DFT results

CaV2O6 [C2/c, #15] by r2SCAN+rVV10 → formation energy -2.81 eV per atom; vs observed: CaV2O6 (C2/m): formation enthalpy = -2330 kJ/mol (298 K)
Ca2Ag3Pb [P-6m2, #187] by DFT-r2SCAN → formation energy -0.35 eV per atom
Pr2Zn3 [Immm] by DFT-PBE → formation energy -0.27 eV per atom
SrCu2O4 [Fmmm, #69] by DFT-r2SCAN → formation energy -1.44 eV per atom
AlPO4 [P63mc] by DFT-r2SCAN → formation energy -2.84 eV per atom; vs observed: AlPO4 (berlinite, P3121): formation enthalpy = -1733.4 kJ/mol (298.15 K)
Y5Pd4 [P-1, #2] by DFT-r2SCAN → formation energy -0.79 eV per atom
TiCrBeB2 [P4_2/mnm, #136], non-spin-polarized by DFT-r2SCAN → formation energy -0.48 eV per atom
Ti4Se5 [P-1] by DFT-r2SCAN → formation energy -1.24 eV per atom
RbY2SbS5 [Fmmm, #69] by r2SCAN+rVV10 → formation energy -1.69 eV per atom
TlGdS2 [R-3m, #166] by DFT-r2SCAN → formation energy -1.69 eV per atom
LiAuIn2Te4 [I-4] by DFT-r2SCAN → formation energy -0.53 eV per atom
wurtzite LiF by DFT-HSE06 → formation energy -3.06 eV per atom; vs observed: LiF (Fm-3m): formation enthalpy = -616.93 kJ/mol (298 K)
KNiP [P4/nmm, #129] by r2SCAN+rVV10 → formation energy -0.49 eV per atom
CuFeF4 [C2/m, #12] by r2SCAN+U → formation energy -2.20 eV per atom
Gd2YbTlN [P4/mmm] by DFT-r2SCAN → formation energy -1.04 eV per atom
NiThO3 [Pm-3m] by r2SCAN+U+rVV10 → formation energy -2.65 eV per atom
defect chalcopyrite HgGa2Te4 [I-4, #82] by r2SCAN+rVV10 → formation energy -0.35 eV per atom
γ-TiAl by DFT-r2SCAN → formation energy -0.44 eV per atom; vs observed: formation enthalpy = -72.7 kJ/mol
MgNi [Pm-3m, #221] by DFT-r2SCAN → formation energy -0.09 eV per atom
LaSiSb [Cmcm, #63] by r2SCAN+rVV10 → formation energy -0.84 eV per atom
Cs2SrF4 [I4/mmm] by DFT-HSE06 → formation energy -3.28 eV per atom
KNaCd2Bi2 [Amm2, #38] by DFT-r2SCAN → formation energy -0.34 eV per atom
Y2ScGe2 [Immm, #71] by DFT-r2SCAN → formation energy -0.88 eV per atom
La2O3 [Pnma, #62] by DFT-PBEsol → formation energy -3.39 eV per atom; vs observed: La2O3 (A-type hexagonal, P-3m1): formation enthalpy = -1793.7 kJ/mol
SrFeSi2O6 [Cmcm, #63] by r2SCAN+U → formation energy -2.89 eV per atom
LuFe4Si2 [P4_2/mnm, #136], non-spin-polarized by DFT-r2SCAN → formation energy -0.12 eV per atom
UPd5Al2 [I4/mmm, #139] by DFT-r2SCAN → formation energy -0.79 eV per atom
MoFeP [P-62m], no spin by DFT-r2SCAN → formation energy -0.40 eV per atom
YCoSi2 [Cmcm, #63] by DFT-r2SCAN → formation energy -0.69 eV per atom
Rb7Fe2F11 [I4/mmm] by r2SCAN+U → formation energy -2.83 eV per atom
Cs4SrV2O8 [R-3m] by DFT-PBE → formation energy -2.40 eV per atom
K2RuCl6 [Fm-3m, #225] by DFT-PBE → formation energy -1.25 eV per atom